{"compound": "InAl2P2Sb", "space_group": "P3m1", "method": "PBE", "C13 [GPa]": 31.65, "C33 [GPa]": 123.6, "C44 [GPa]": 28.77, "Poisson's ratio (Hill)": 0.267, "theoretical Vickers hardness (Hv, empirical model) [GPa]": 5.067, "longitudinal sound velocity vl (polycrystalline) [km/s]": 5.260}
{"compound": "ordered Sc0.5In0.5N", "space_group": "R-3m", "method": "PBEsol", "C13 [GPa]": 101.8, "C33 [GPa]": 358.8, "C44 [GPa]": 85.78, "Poisson's ratio (Hill)": 0.263, "longitudinal sound velocity vl (polycrystalline) [km/s]": 7.220, "isotropic aggregate VS [km/s]": 4.095}
{"compound": "CsAgF2", "space_group": "P4/mmm", "method": "PBE+D3", "C13 [GPa]": 16.74, "C33 [GPa]": 70.81, "C44 [GPa]": 6.74}
{"compound": "Mg3SeTe2", "space_group": "I-4m2", "method": "LDA", "C13 [GPa]": 36.71, "C33 [GPa]": 49.23, "C44 [GPa]": 18.16, "Poisson's ratio (Hill)": 0.357, "longitudinal sound velocity vl (polycrystalline) [km/s]": 4.025, "isotropic aggregate VS [km/s]": 1.897}
{"compound": "GaAlSeO6", "space_group": "P-421m", "method": "PBE", "C13 [GPa]": 126.6, "C33 [GPa]": 447.4, "C44 [GPa]": 117.3}
{"compound": "MgHgI4", "space_group": "P-4m2", "method": "PBE+D3(BJ)", "C13 [GPa]": 9.81, "C33 [GPa]": 14.92, "C44 [GPa]": 6.56, "Poisson's ratio (Hill)": 0.322}
{"compound": "hexagonal CdTe", "method": "PBE", "C13 [GPa]": 22.45, "C33 [GPa]": 62.43, "C44 [GPa]": 10.89, "Poisson's ratio (Hill)": 0.336, "longitudinal sound velocity vl (polycrystalline) [km/s]": 3.083, "isotropic aggregate VS [km/s]": 1.534, "measured": "CdTe (F-43m): Poisson's ratio 0.4; CdTe (zincblende, F-43m): longitudinal speed of sound 3.4 km/s (300 K), transverse speed of sound 1.7 km/s (300 K)"}
{"compound": "PtZn", "space_group": "P4/mmm", "system": "on the lattice of NiZn", "method": "PBE", "C13 [GPa]": 385.3, "C33 [GPa]": 475.4, "C44 [GPa]": 186.3, "intraband plasma frequency ωp (isotropic average) [eV]": 8.218, "intraband plasma frequency ωp (E ∥ ab) [eV]": 7.297, "Drude plasma energy ħω_p along the c axis [eV]": 9.803}
{"compound": "TiSiC2", "space_group": "P63mc", "method": "PBE", "C13 [GPa]": 116.7, "C33 [GPa]": 256.9, "C44 [GPa]": 53.78, "Poisson's ratio (Hill)": 0.309, "longitudinal sound velocity vl (polycrystalline) [km/s]": 8.954, "isotropic aggregate VS [km/s]": 4.710}
{"compound": "YAlN2", "space_group": "R-3m", "method": "rev-vdW-DF2", "C13 [GPa]": 86.62, "C33 [GPa]": 406.8, "C44 [GPa]": 99.47, "Poisson's ratio (Hill)": 0.296, "longitudinal sound velocity vl (polycrystalline) [km/s]": 7.660, "isotropic aggregate VS [km/s]": 4.125}
{"compound": "CoCuAl2", "space_group": "P4/mmm", "method": "PBE", "C13 [GPa]": 124.5, "C33 [GPa]": 165.0, "C44 [GPa]": 114.6, "maximum site-projected spin moment [μ_B]": 0.528}
{"compound": "IrCoAl2", "space_group": "P4/mmm", "method": "LDA", "C13 [GPa]": 161.5, "C33 [GPa]": 372.4, "C44 [GPa]": 144.5, "Poisson's ratio (Hill)": 0.267, "longitudinal sound velocity vl (polycrystalline) [km/s]": 6.211, "isotropic aggregate VS [km/s]": 3.501}
{"compound": "NbGe2", "space_group": "I4/mmm", "method": "PBEsol", "C13 [GPa]": 79.21, "C33 [GPa]": 337.2, "C44 [GPa]": 157.8, "Poisson's ratio (Hill)": 0.184, "longitudinal sound velocity vl (polycrystalline) [km/s]": 6.248, "isotropic aggregate VS [km/s]": 3.888}
{"compound": "tetragonal rutile VO2", "method": "PBEsol", "C13 [GPa]": 164.5, "C33 [GPa]": 435.2, "C44 [GPa]": 135.3, "Poisson's ratio (Hill)": 0.293}
{"compound": "ordered HgS0.5Se0.5", "space_group": "R-3m", "method": "PBE", "C13 [GPa]": 48.27, "C33 [GPa]": 87.83, "C44 [GPa]": 15.58, "Poisson's ratio (Hill)": 0.374, "longitudinal sound velocity vl (polycrystalline) [km/s]": 3.017, "isotropic aggregate VS [km/s]": 1.351}
{"compound": "hcp Al", "space_group": "P63/mmc", "method": "PBEsol", "C13 [GPa]": 51.16, "C33 [GPa]": 123.5, "C44 [GPa]": 14.07, "Poisson's ratio (Hill)": 0.361, "longitudinal sound velocity vl (polycrystalline) [km/s]": 6.403, "isotropic aggregate VS [km/s]": 2.985, "measured": "Al (Fm-3m): Poisson's ratio 0.34 (bulk); Al (fcc, Fm-3m): longitudinal speed of sound 6360 m/s (293 K), transverse speed of sound 3100 m/s (293 K)"}
{"compound": "ZrMoC2", "space_group": "P4/mmm", "system": "on the lattice of TaMoC2", "method": "r2SCAN", "C13 [GPa]": 155.1, "C33 [GPa]": 771.0, "C44 [GPa]": 183.0, "Poisson's ratio (Hill)": 0.251, "longitudinal sound velocity vl (polycrystalline) [km/s]": 9.052, "isotropic aggregate VS [km/s]": 5.221}
{"compound": "Al6P5As", "space_group": "P3m1", "method": "PBEsol", "C13 [GPa]": 45.55, "C33 [GPa]": 161.6, "C44 [GPa]": 39.18}
{"compound": "B4NP3", "space_group": "R3m", "method": "PBE", "C13 [GPa]": 53.14, "C33 [GPa]": 480.6, "C44 [GPa]": 145.3}
{"compound": "ScAlGaN3", "space_group": "P3m1", "method": "PBEsol", "C13 [GPa]": 93.92, "C33 [GPa]": 504.9, "C44 [GPa]": 118.3, "Poisson's ratio (Hill)": 0.244, "longitudinal sound velocity vl (polycrystalline) [km/s]": 8.945, "isotropic aggregate VS [km/s]": 5.202}
{"compound": "wurtzite ZnO", "space_group": "P63mc", "method": "PBE", "C13 [GPa]": 92.93, "C33 [GPa]": 198.3, "C44 [GPa]": 35.84, "Poisson's ratio (Hill)": 0.358, "longitudinal sound velocity vl (polycrystalline) [km/s]": 5.801, "isotropic aggregate VS [km/s]": 2.728, "measured": "C13 101.3 GPa (hexagonal, single crystal, 293 K, ultrasonic), C33 211 GPa, C44 42.47 GPa (single crystal, 300 K), Poisson's ratio 0.358 (hexagonal, polycrystal, 293 K), longitudinal speed of sound 6400 m/s (hexagonal, point group 6mm, single crystal, extensional mode), transverse speed of sound 3 km/s"}
{"compound": "MoNbN2", "space_group": "P4/mmm", "method": "PBEsol", "C13 [GPa]": 162.3, "C33 [GPa]": 710.6, "C44 [GPa]": 39.28, "Poisson's ratio (Hill)": 0.370}
{"compound": "In2AlP2As", "space_group": "P3m1", "method": "PBE+D4", "C13 [GPa]": 37.77, "C33 [GPa]": 130.7, "C44 [GPa]": 29.10}
{"compound": "Al4Se3S", "space_group": "P3m1", "method": "r2SCAN+rVV10", "C13 [GPa]": 9.40, "C33 [GPa]": 34.36, "C44 [GPa]": 8.36}
{"compound": "Fe3Ge2", "space_group": "P-6m2", "method": "PBEsol", "C13 [GPa]": 72.20, "C33 [GPa]": 348.4, "C44 [GPa]": 66.58, "maximum site-projected spin moment [μ_B]": 2.021, "Poisson's ratio (Hill)": 0.298, "longitudinal sound velocity vl (polycrystalline) [km/s]": 5.800}
{"compound": "Al2Pb", "space_group": "I4/mmm", "method": "rev-vdW-DF2", "remark": "doubtful: it relaxed to a cell whose proportions differ from the given one's by over 8%", "C13 [GPa]": 44.40, "C33 [GPa]": 51.95, "C44 [GPa]": 6.03, "Poisson's ratio (Hill)": 0.447, "longitudinal sound velocity vl (polycrystalline) [km/s]": 2.826, "isotropic aggregate VS [km/s]": 0.875}
{"compound": "ordered W0.75Mo0.25Se2", "space_group": "P-6m2", "system": "with the lattice vectors of W3MoS8", "method": "r2SCAN+rVV10", "C13 [GPa]": 46.18, "C33 [GPa]": 152.1, "C44 [GPa]": 43.71, "Poisson's ratio (Hill)": 0.236}
{"compound": "ordered AlTe0.5Se0.5", "space_group": "R3m", "method": "LDA", "C13 [GPa]": 11.76, "C33 [GPa]": 34.84, "C44 [GPa]": 10.28, "Poisson's ratio (Hill)": 0.247}
{"compound": "TaVC2", "space_group": "P4/mmm", "method": "PBEsol", "C13 [GPa]": 120.7, "C33 [GPa]": 740.9, "C44 [GPa]": 186.1, "Poisson's ratio (Hill)": 0.220, "longitudinal sound velocity vl (polycrystalline) [km/s]": 7.715, "isotropic aggregate VS [km/s]": 4.623}
{"compound": "CdGeN2", "space_group": "P3m1", "method": "PBE", "C13 [GPa]": 74.40, "C33 [GPa]": 267.5, "C44 [GPa]": 38.08}
{"compound": "wurtzite CdS", "space_group": "P63mc", "method": "PBEsol", "C13 [GPa]": 46.92, "C33 [GPa]": 93.04, "C44 [GPa]": 14.76, "Poisson's ratio (Hill)": 0.376, "longitudinal sound velocity vl (polycrystalline) [km/s]": 4.188, "isotropic aggregate VS [km/s]": 1.864, "measured": "C13 51 GPa, C33 94.8 GPa (greenockite, single crystal, 298 K, constant electric field), C44 14.3 GPa (hexagonal, single crystal), Poisson's ratio 0.38, longitudinal speed of sound 4.5 km/s (single crystal, 300 K, piezoelectrically active mode), transverse speed of sound 1.8 km/s (300 K)"}
{"compound": "KMgYN2", "space_group": "P-4m2", "method": "TPSS", "C13 [GPa]": 6.32, "C33 [GPa]": 51.18, "C44 [GPa]": 2.28, "Poisson's ratio (Hill)": 0.309}